Within PBE+D3, perovskite potassium nickel trifluoride (space group Pm3̄m, no. 221) is found to have a calculated direct band gap of 1.57 eV. When KNiF3 (Pm-3m) is measured, the band gap is 6.2 eV (cubic perovskite, approximate value).

rock salt strontium selenide (space group Fm3̄m, no. 225) was studied in HSE06+D3 (remark: of the electrons alone, at long wavelengths), where its refractive index n equals 2.18 and its optical birefringence equals 0.000. As measured, it has a refractive index of 2.22 (at 589 nm).

chalcopyrite zinc germanium phosphide (space group I4̄2d, no. 122) was studied in vdW-DF3-opt2, under hydrostatic pressure, where its K_0 equals 78 GPa. Experimentally, it has a bulk modulus of 79 GPa (energy-dispersive x-ray diffraction in a diamond anvil cell).

Within BLYP, PbFCl-type strontium fluorochloride is found to have a cell volume per atom of 21 Å^3/atom. Experimentally, it has a volume of 19.74 Å³/atom (diffraction).

Within DFT (LDA), EuCdGeS₄ (space group Ama2, no. 40) is found to have a heat of formation of -1.0 eV/atom.

Within DFT-HSE06, rock-salt SmTe (space group Fm-3m) (4f electrons in the valence) is found to have an a of 6.643 angstrom. Experimentally, it has a = 6.595 Å (NaCl type).

lithium triniobate (LiNb₃O₈) (space group P2₁/c, no. 14) was studied in PBE+D3, where its ion-clamped dielectric constant equals 5.60.

BaTi4O9 (space group Pmmn) was studied in PBE+D3, where its cell volume per atom equals 12 Å^3/atom.